DFT (PBEsol) run on rhombohedral germanium telluride, +2.4% uniaxial strain along [0001] (remark: without LO-TO splitting) finished: highest Γ-point phonon frequency = 134 cm-1; vs lab value: unstrained GeTe (rhombohedral ferroelectric, R3m): highest zone-centre phonon = 127 cm⁻¹ (Raman scattering)
RPBE run on Pb2SnZr3O9 in P-3m1, No. 164 (remark: doubtful: it includes the strain energy of another functional's geometry) finished: formation energy from the elements = -2.30 eV atom⁻¹
PBE+D3(BJ) run on VPtSe4 in C2/m, No. 12, -1.2% biaxial strain in the (100) plane finished: density of states within about 0.2 eV of the Fermi energy = 0.403 states/eV per atom, spin polarization around the Fermi energy = 59.13 %, largest atomic spin magnetic moment = 1.284 μ_B, E(ε) − E(0) = 2.360 meV per atom, average in-plane stress (tensile positive) = -1.529 GPa
HSE06@PBE run on SrC2N2Se2 in C2/c, No. 15, -2.4% uniaxial strain along [001] finished: calculated band-gap energy = 4.25 eV
WC run on TaMoB4 in P-6m2, No. 187 finished: density of states within about 0.4 eV of the Fermi energy = 0.251 states/eV per atom
DFT (PBEsol) run on antifluorite sodium sulfide in Fm-3m, No. 225 finished: cell parameter a = 6.501 Å, ρ = 1.887 g/cm³, mean nearest-neighbour distance = 2.815 Å, minimum pair distance r_min around Na sites = 2.815 Å; vs lab value: a = 6.537 Å, density = 1.856 g/cm³ (C1)
DFT (r2SCAN) run on PdCuAuSn in Pmm2, No. 25, -2.4% biaxial strain in the (100) plane finished: density of states within about 0.2 eV of the Fermi energy = 0.330 states/eV per atom, E(ε) − E(0) = 9.767 meV per atom, average in-plane stress (tensile positive) = -3.859 GPa
GLLB-SC run on rhombohedral barium titanate in R3m, No. 160 (remark: doubtful) finished: directionally averaged hole effective mass (harmonic mean) = 1.437 m_0
DFT (PBE) run on vacancy-ordered double perovskite Rb2TeCl6 in Fm-3m, -3.6% biaxial strain in the (001) plane (remark: without LO-TO splitting) finished: highest Γ-point phonon frequency = 281 cm-1; vs lab value: unstrained Rb2TeCl6 (Fm-3m): highest zone-centre phonon = 300 cm⁻¹ (powder, Raman)
MACE-MPA-0 (machine-learned potential) run on InAlO3 in R32, No. 155, -2.25% biaxial strain in the (11-20) plane finished: E(ε) − E(0) = 11.08 meV per atom, average in-plane stress (tensile positive) = -7.542 GPa
RPBE run on thallium gallium telluride (TlGaTe2) in R-3m, No. 166 (remark: doubtful) finished: mean Fermi velocity ⟨vF⟩ = 6.835 10⁵ m/s
PBEsol0 run on ScBi2FeO6 in R3, No. 146, +4.5% shear strain between [11-20] and [0001] (remark: not the ground state) finished: net spin moment = 0.50 Bohr magnetons per atom
LAK run on Sr2ZnMoO6 in Fm-3m, -3% biaxial strain in the (110) plane (remark: doubtful) finished: directionally averaged hole effective mass (harmonic mean) = 0.696 m_0
r²SCAN+rVV10 run on La2BiAl3O9 in P-3m1, No. 164 (remark: doubtful) finished: directionally averaged hole effective mass (harmonic mean) = 1.329 m_0
DFT (PBEsol) run on ordered Cd0.5Hg0.5Se0.5Te0.5 in P3m1, No. 156 finished: formation energy from the elements = -0.28 eV atom⁻¹
MACE-MPA-0 (machine-learned potential) run on zinc metasilicate (ZnSiO3) in C2/m, No. 12, +3% uniaxial strain along [010], other dimensions held finished: E(ε) − E(0) = 8.154 meV per atom, axial stress under uniaxial loading (tensile positive) = 8.405 GPa
PET-OMAD-S (machine-learned potential) run on Hf2ZrTiSi4 in Pm finished: incompressibility = 144 GPa
DFT (r2SCAN) run on ordered GeS0.375Se0.25Te0.375 in C2/m, No. 12, at 3 GPa finished: V/N = 21.8 Å³/atom
r²SCAN+D4 run on BaAlBO3F2 in P-62c, No. 190, -1.5% biaxial strain in the (0001) plane (remark: doubtful: the differences between the cells may be largely numerical noise or rounding) finished: directionally averaged hole effective mass (harmonic mean) = 3.883 m_0
PET-OMAD-S (machine-learned potential) run on ordered In0.5Ga0.5Se in I4/mcm, No. 140, +1.6% uniaxial strain along [100] finished: V/N = 24.8 Å³/atom
DFT (r2SCAN) run on cubic magnesium germanide, at 1 GPa finished: V/N = 21.0 Å³/atom
DFT (r2SCAN) run on ordered WGe0.5Si1.5 in P2/m, No. 10, +2.25% shear strain between [001] and [010] finished: calculated band-gap energy = 0.00 eV
CHGNet 0.3.0 (machine-learned potential) run on B1 strontium oxide, -2% uniaxial strain along [001] finished: V/N = 17.5 Å³/atom; vs lab value: unstrained SrO (Fm-3m): volume = 17.18 Å³/atom (diffraction)
optB88-vdW run on Cs3Sr in Pm-3m, No. 221 finished: V/N = 92.1 Å³/atom
DFT (r2SCAN) run on ordered Ta1.5Nb1.5CN2 in Cm, No. 8, +2% biaxial strain in the (001) plane, other dimensions held finished: density of states within about 0.4 eV of the Fermi energy = 0.336 states/eV per atom
r²SCAN+D3(BJ) run on Bi2As4SeTe8 in Cm, No. 8, on the lattice of Bi2Sb4SeTe8 finished: mean nearest-neighbour distance = 2.839 Å, As-site bond length averaged over the 6 nearest neighbours = 2.967 Å
DFT (PBEsol) run on SrPdF4 in I4/mcm, No. 140 finished: average electron effective mass = 1.79 m_0
MACE-MPA-0 (machine-learned potential) run on YIn2GaO6 in R3, No. 146 (remark: without LO-TO splitting) finished: highest Γ-point phonon frequency = 591 cm-1
DFT (r2SCAN) run on CdMg5Te6 in C2, +2% uniaxial strain along [010], other dimensions held finished: average electron effective mass = 0.36 m_0
DFT (PBEsol) run on Sc2GaN3 in P-6m2, No. 187, P3m1 order with 33% unlike pairs finished: V/N = 12.4 Å³/atom
rev-vdW-DF2 run on Al2B4N5P in Cm, +1.6% biaxial strain in the (001) plane finished: calculated min. direct gap = 1.782 eV
DFT (PBE) run on ordered Zr0.25Hf0.75O2 in C222, No. 21 finished: formation energy from the elements = -3.54 eV atom⁻¹